DFT results

At the DFT (PBEsol) level, cubic Be4TeSe3 (P-43m, cubic) shows a highest zone-center phonon frequency of the computed cell of 615.9 cm-1 and a ΔE_mix vs. F-43m BeTe and F-43m BeSe of 29.53 meV per atom.

According to DFT (PBEsol), antifluorite dimagnesium stannide has a highest zone-center phonon frequency of the computed cell of 285.9 cm-1.

According to DFT (PBE), cubic Ta3NbC4 (Pm-3m, cubic) has a highest zone-center phonon frequency of the computed cell of 603.8 cm-1 and a ΔE_mix vs. Fm-3m TaC and Fm-3m NbC of -2.386 meV per atom.

Experiment gives NaBr (Fm-3m) a Poisson's ratio of 0.264 (rock salt, 295 K, Hill average of single-crystal constants, ultrasonic pulse), a longitudinal speed of sound of 3.355 km/s (rock salt, 295 K, Hill average of single-crystal elastic constants, ultrasonic pulse), a transverse speed of sound of 1.912 km/s (rock salt, 300 K, Hill average of single-crystal elastic constants, ultrasonic pulse) and a Debye temperature of 224 K (NaCl structure, from elastic constants, near 0 K). At the DFT (PBEsol) level, rock-salt sodium bromide (Fm-3m, cubic) shows a highest zone-center phonon frequency of the computed cell of 150.3 cm-1, a Poisson's ratio νH in the Hill approximation of 0.263, a polycrystalline longitudinal sound velocity of 3.432 km/s, an aggregate shear-wave velocity VS of 1.946 km/s and an elastic Debye temperature θD of 217.8 K.

At the DFT (PBEsol) level, tetragonal MgZnO2 (P4/mmm, tetragonal) shows a highest zone-center phonon frequency of the computed cell of 495.7 cm-1 and a ΔE_mix vs. Fm-3m MgO and Fm-3m ZnO of -7.574 meV per atom.

In experiments on LaSn3 (Pm-3m), the Debye temperature is 205 K (calorimetric, experimental value quoted from Bucher et al.). At the DFT (PBEsol) level, AuCu3-type lanthanum tristannide shows a highest zone-center phonon frequency of the computed cell of 147.8 cm-1, a Poisson's ratio νH in the Hill approximation of 0.280, a polycrystalline longitudinal sound velocity of 3.720 km/s, an aggregate shear-wave velocity VS of 2.056 km/s and an elastic Debye temperature θD of 228.8 K.

According to PET-OMAD-S (machine-learned potential), zinc aluminate spinel (Fd-3m, cubic) has a highest zone-center phonon frequency of the computed cell of 746.5 cm-1.

In experiments on W (Im-3m), the Poisson's ratio is 0.27 (polycrystal, 298 K, typical value, isotropic), the longitudinal speed of sound is 5221 m/s (293 K, annealed), the transverse speed of sound is 2890 m/s (298 K, annealed) and the Debye temperature is 310 K (approximate value). According to DFT (PBEsol), cubic wolfram (Im-3m, cubic) has a highest zone-center phonon frequency of the computed cell of 181.2 cm-1, a Poisson's ratio νH in the Hill approximation of 0.292, a polycrystalline longitudinal sound velocity of 5.252 km/s, an aggregate shear-wave velocity VS of 2.845 km/s and an elastic Debye temperature θD of 377.3 K.

According to DFT (PBEsol), Al3Pb (Pm-3m) has a highest zone-center phonon frequency of the computed cell of 206.7 cm-1.

According to PET-OMAD-S (machine-learned potential), orthorhombic SrCa3Zn2N4 (Amm2, orthorhombic) has a highest zone-center phonon frequency of the computed cell of 686.2 cm-1 and a ΔE_mix vs. I4/mmm Ca2ZnN2 and I4/mmm Sr2ZnN2 of 22.42 meV per atom.

At the DFT (PBEsol) level, KLiS (F-43m) shows a highest zone-center phonon frequency of the computed cell of 270.3 cm-1.

At the DFT (PBEsol) level, fcc platinum shows a highest zone-center phonon frequency of the computed cell of 196.1 cm-1.

According to DFT (PBEsol), cubic VIr3 (Pm-3m, cubic) has a highest zone-center phonon frequency of the computed cell of 241.4 cm-1, a Poisson's ratio νH in the Hill approximation of 0.227, a polycrystalline longitudinal sound velocity of 5.950 km/s, an aggregate shear-wave velocity VS of 3.535 km/s and an elastic Debye temperature θD of 487.3 K.

As measured, HfO2 (phase not stated) has a Poisson's ratio of 0.25 (bulk value). According to DFT (PBEsol), rutile hafnium(IV) oxide has a highest zone-center phonon frequency of the computed cell of 799.0 cm-1 and a Poisson's ratio νH in the Hill approximation of 0.300.

According to DFT (PBEsol), cubic AlAg3 (Pm-3m, cubic) has a highest zone-center phonon frequency of the computed cell of 206.7 cm-1 and an enthalpy of mixing ΔH_mix with respect to pure Fm-3m aluminum and Fm-3m silver of -77.55 meV per atom.

At the PET-OMat-S (machine-learned potential) level, cubic Nb6GaSn (Pm-3, cubic) shows a highest zone-center phonon frequency of the computed cell of 192.3 cm-1.